Simulation summary

crystal	symmetry	case	functional	remark	result	measured
cubic Ti3Sn	Pm-3m	-	r2SCAN+SOC	-	electronic DOS in a window of about ±0.2 eV centered on the Fermi energy 1.227 states/eV per atom	-
triclinic C17H15NO4	P1	at p = 3 GPa	PET-OMat-S+D3(BJ) (machine-learned potential)	-	volume 8 Å3/atom	C17H15NO4 (P1) at ambient pressure: volume = 10.02 Å³/atom (293 K, diffraction)
MgB2Se4	I4/m	-	r2SCAN	-	elastic tensor component C13 10.13 GPa; elastic tensor component C33 152.8 GPa; elastic tensor component C44 16.89 GPa; Poisson's ratio (Voigt–Reuss–Hill average) 0.217; polycrystalline P-wave velocity 4.051 km s⁻¹; transverse sound velocity v_t of the polycrystalline aggregate 2.436 km s⁻¹	-
AlB2-type BaGa2	-	-	SOGGA11	doubtful	average electron speed at the Fermi level 4.214 10⁵ m/s	-
hexagonal Mo4NiGaC2	P-6m2	-	rSCAN	-	E_form 0.0 eV atom⁻¹	-
NaLiCoS2	Cm	-	PBEsol	-	magnetic moment 0.0 μB/atom	-
tetragonal Cu5Zn4Pb	P4/mmm	-	PBEsol	-	electronic DOS in a window of about ±0.2 eV centered on the Fermi energy 0.285 states/eV per atom; elastic tensor component C11 134.6 GPa; elastic tensor component C12 106.4 GPa; elastic tensor component C13 87.38 GPa; elastic tensor component C33 140.8 GPa; elastic tensor component C44 -4.93 GPa	-
PdAu2	Cmmm	-	PBEsol	-	E_form -0.1 eV atom⁻¹	-
TiFe2Ge	Fm-3m	on the lattice of HfFe2Ge	SevenNet-0 (machine-learned potential)	-	Hill shear modulus 21.47 GPa; VRH-averaged elastic modulus E 59.81 GPa; elastic tensor component C11 101.4 GPa; elastic tensor component C12 88.45 GPa; elastic tensor component C44 45.05 GPa; Poisson's ratio (Voigt–Reuss–Hill average) 0.393	-
rhombohedral Ca3Ni8Sn	R3m	at p = 5 GPa	r2SCAN	-	electronic DOS in a window of about ±0.4 eV centered on the Fermi energy 0.746 states/eV per atom	-
rhombohedral Ag2Fe3Ge	R-3m	-	r2SCAN	not the ground state	electronic DOS in a window of about ±0.2 eV centered on the Fermi energy 0.644 states/eV per atom; DOS spin polarization near E_F -64.85 %; highest spin moment of any atom 2.667 Bohr magnetons	-
tetragonal Ta3Ru	P4/mmm	(001) plane strained biaxially by +0.75%	PBEsol	-	volume 17 Å3/atom	-
CAl4Br6O	R3m	-	LDA	-	conduction-band effective mass 0.84 m_0	-
trigonal thallous telluride (Tl2Te)	P-3m1	(0001) plane strained biaxially by +4.5%	HLE16	-	calculated band gap 1.3 eV	-
trigonal MgCdZn4Te6	P3m1	-	GW (G₀W₀@HSE06)	-	calculated minimum direct energy gap 2.304 eV	-
cubic ScPd2Li	Fm-3m	-	MS2	-	electronic DOS in a window of about ±0.2 eV centered on the Fermi energy 0.504 states/eV per atom; average electron speed at the Fermi level 5.267 10⁵ m/s	-
monoclinic Sc4InSeS2	P2/m	-	PBEsol	-	electronic DOS in a window of about ±0.2 eV centered on the Fermi energy 0.498 states/eV per atom; Hill shear modulus 42.41 GPa; VRH-averaged elastic modulus E 109.8 GPa; Poisson's ratio (Voigt–Reuss–Hill average) 0.295; polycrystalline P-wave velocity 5.558 km s⁻¹; transverse sound velocity v_t of the polycrystalline aggregate 2.999 km s⁻¹	-
trigonal Co6NiGe2Si2	P3m1	-	HSE06	-	magnetic moment 0.8 μB/atom	-
paratellurite (tellurium(IV) oxide)	-	-	WC	-	strong-absorption onset (α = 10 μm⁻¹) 3.158 eV; reflectance (589 nm) 21.37 %; refractive index at a wavelength of 589 nm 2.719; extinction coefficient at 589 nm 0.000; refractive index at a wavelength of 193 nm 2.025; extinction coefficient at 193 nm 1.464	refractive index = 2.26 (at 633 nm)
RbNdS2	R-3m	+4.5% shear strain between [0001] and [11-20]	PBEsol	-	τ 1.080 GPa	-
hexagonal MoCo3B2	P6/mmm	-	PBEsol	-	lowest zone-center optical phonon frequency (negative if imaginary) 80.25 cm⁻¹	-
trigonal Zr4SSe6Te	P3m1	-	r2SCAN+D3(BJ)	-	elastic tensor component C33 38.18 GPa; elastic tensor component C44 11.00 GPa; Poisson's ratio (Voigt–Reuss–Hill average) 0.221	-
monoclinic C14H14Cl2N2O4Pt	C2/c	at p = 1.5 GPa	HSE06+D3	-	conduction-band effective mass 2.88 m_0	-
triclinic C16H4Cl4N4	P-1	-	LDA	-	calculated band gap 1.5 eV	-
rhombohedral MgSbSe3	R-3	-	DD-r2SCANH	-	calculated minimum direct energy gap 2.111 eV	-
monoclinic Ti2RhNi8	C2/m	-	PBEsol	-	electronic DOS in a window of about ±0.4 eV centered on the Fermi energy 1.172 states/eV per atom	-
monoclinic Y4Co4Ga	C2/m	-	r2SCAN	-	E_form -0.2 eV atom⁻¹	-
tetragonal Hf4Ru5Ga	P4/mmm	-	PBEsol	-	compression modulus 214 GPa	-
rhombohedral LiBrF6	R-3m	-	AM05	without LO-TO splitting	ω_max(Γ) 570 cm⁻¹	-
monoclinic Ca2MoO5	C2	(001) plane strained biaxially by -0.75%	SevenNet-0 (machine-learned potential)	-	E_strained − E_unstrained 0.582 meV/atom; average of the two in-plane principal stresses (tension taken as positive) -0.809 GPa	-
RuBi2O6	C2/m	-	WC	-	calculated band gap 0.0 eV	-
orthorhombic KGeO2H	Cmcm	-	PBEsol	-	conduction-band effective mass 2.28 m_0	-